Calculated properties

HfWO4 (space group Cmmm) was studied in DFT (PBE), where its average DOS within approximately ±0.2 eV of the Fermi level equals 0.763 states/eV per atom. TaWMo2As4 (space group Pmm2) was studied in PET-MAD-S 1.6 (machine-learned potential), where its polycrystalline shear modulus in the Voigt-Reuss-Hill approximation equals 114.2 GPa, its VRH Young's modulus equals 282.5 GPa, its polycrystalline Poisson's ratio ν (Hill average) equals 0.237, its v_L (polycrystal) equals 5.540 km s⁻¹, its isotropic aggregate V_S equals 3.254 km s⁻¹ and its Debye temperature (elastic) equals 422.0 K. Ti3CoSi4 (space group Pm) was studied in MACE-MPA-0 (machine-learned potential) (remark: without LO-TO splitting), where its ω_max(Γ) equals 412 1/cm. Within DFT (r2SCAN), HfZrTiN3 (space group P3m1) (+2.4% biaxial strain in the (0001) plane) is found to have an average DOS within approximately ±0.2 eV of the Fermi level of 0.355 states/eV per atom, an E_strain of 17.84 meV atom⁻¹ and an average in-plane normal stress (+ tensile, − compressive) of 10.71 GPa. NaCl-type NaBr (at 2 gigapascals) was studied in DFT (PBE), where its unit cell dimension a equals 5.874 Å, its density equals 3.373 g cm⁻³, its mean distance to the closest neighbouring atom equals 2.937 Å, its shortest Br–neighbor distance in the first coordination shell equals 2.937 Å, its largest Br–ligand distance in the first coordination shell equals 2.937 Å and its ΔV/V equals -8.123 %. Experimentally, NaBr (Fm-3m) at ambient pressure has a = 5.962 Å. Experimentally, NaBr (cubic, Fm-3m) at ambient pressure has a density of 3.2 g/cm³ (298 K). Within PET-MAD-S 1.6 (machine-learned potential), TiHfCN (space group P4/mmm) (-2% (001) biaxial strain) is found to have a lowest optical phonon frequency at Γ (imaginary shown as negative) of 200.5 1/cm. Within rev-vdW-DF2, Ti2Nb3ZrN6 (space group P3m1) (remark: doubtful: it includes the strain energy of another functional's geometry) is found to have a formation energy from the elements of -1.56 eV/atom. Within Tersoff (force field), GeSi7 (space group P-4m2) (-1% (001) biaxial strain) (remark: without LO-TO splitting) is found to have an ω_max(Γ) of 537 1/cm. Within PET-OMAD-S (machine-learned potential), LiSbS2 (space group R-3m) is found to have a C44 of 18.91 GPa, a polycrystalline Poisson's ratio ν (Hill average) of 0.274, a v_L (polycrystal) of 4.241 km s⁻¹, an isotropic aggregate V_S of 2.366 km s⁻¹ and a Debye temperature (elastic) of 289.9 K. TiMo4Cr3N8 (space group P3m1) (at 4 gigapascals) was studied in MACE-MPA-0 (machine-learned potential), where its mean atomic volume equals 9.3 A^3/atom. Within DFT (PBE), AlN (space group P6_3/mmc) (atoms initially in the NiAs-type arrangement) is found to have a lowest optical phonon frequency at Γ (imaginary shown as negative) of 189.8 1/cm, an average ε_∞ of 5.247, an orientationally averaged refractive index in the long-wavelength limit of 2.291 and an optical anisotropy Δn (n_e − n_o) of 0.041. As measured, AlN (P63mc) has an electronic permittivity of 4.6 and a refractive index of 2.15 (infrared). K2Ba3Sr3 (space group R3m) was studied in AM05, where its average DOS within approximately ±0.2 eV of the Fermi level equals 1.120 states/eV per atom. NiB (space group Pnma) was studied in DFT (PBE), where its mean atomic volume equals 8.1 A^3/atom. When NiB (Cmcm) is measured, the volume is 8.02 Å³/atom (diffraction). Within DFT (PBEsol), MnFePdNi9 (space group P4mm) is found to have a magnetic moment per atom of 1.00 μ_B/atom. Within rSCAN, HfTe2 (space group Pa-3) is found to have a mean atomic volume of 29.8 A^3/atom. Within DFT-LDA, SnPbO3 (space group Amm2) (-3.6% biaxial strain in the (001) plane) is found to have a directional harmonic mean hole mass ⟨1/m_h*⟩⁻¹ of 0.662 mₑ and an average in-plane normal stress (+ tensile, − compressive) of -12.35 GPa. Ta2Zr2C3Si (space group R3m) was studied in PET-OMAD-S (machine-learned potential) (remark: without LO-TO splitting), where its ω_max(Γ) equals 651 1/cm. Within DFT (PBEsol), CaTaNb2O6 (space group Amm2) is found to have a mean atomic volume of 12.4 A^3/atom. InBSb2 (space group R3m) was studied in PW91, where its mean atomic volume equals 27.4 A^3/atom. Within DFT (PBEsol), ZrTiN2 (space group P-6m2) (remark: without LO-TO splitting) is found to have an ω_max(Γ) of 680 1/cm. Within PET-OMat-S (machine-learned potential), Hf3Nb3CN5 (space group P4mm) is found to have a mean atomic volume of 11.5 A^3/atom. Ga6P3As2Sb (space group Cm) (+1% biaxial strain in the (010) plane) was studied in GFN1-xTB (tight binding), where its mean atomic volume equals 24.2 A^3/atom. WReS4 (space group P-6m2) was studied in PBE+rVV10L, where its calculated bandgap energy equals 0.00 eV. Within DFT-LDA, SrCaZr2O6 (space group Imm2) (at 15 gigapascals) is found to have a largest O–ligand distance in the first coordination shell of 2.234 Å and a ΔV/V of -7.206 %. Within LDA (VWN), HgBr (space group I4/mmm) (+0.8% uniaxial strain along [100]) is found to have a calculated bandgap energy of 1.71 eV. CaBaZr2O6 (space group P4mm) was studied in DFT-LDA (remark: doubtful), where its directional harmonic mean hole mass ⟨1/m_h*⟩⁻¹ equals 1.671 mₑ. Within DFT (PBE), InGa2AlO6 (space group Cm) (+1% (010) biaxial strain) is found to have a mean atomic volume of 11.8 A^3/atom. inverse perovskite Ba3PbO (space group Pm-3m) (-0.8% (001) biaxial strain) was studied in MACE-MPA-0 (machine-learned potential), where its mean atomic volume equals 33.5 A^3/atom. When unstrained Ba3PbO (Pm-3m) is measured, the volume is 32.54 Å³/atom (diffraction). Ba3ZrTi2O9 (space group P4/mmm) (-2.4% (001) biaxial strain) was studied in PBEsol0, where its calculated minimum direct band gap equals 4.132 eV. Within DFT (PBE), TiSnAs2S2 (space group Imm2) is found to have a mean atomic volume of 20.4 A^3/atom. Within DFT (PBE), HfSiO4 (space group Cmmm) (remark: without LO-TO splitting) is found to have an ω_max(Γ) of 831 1/cm. As measured, HfSiO4 (I41/amd) has a highest zone-centre phonon of 1022 cm⁻¹ (powder, Raman spectroscopy). Within HSE06+D3(BJ)-ATM, HgZn3S3Te (space group Cm) (+0.75% axial strain in the [001] direction) is found to have a calculated minimum direct band gap of 0.912 eV.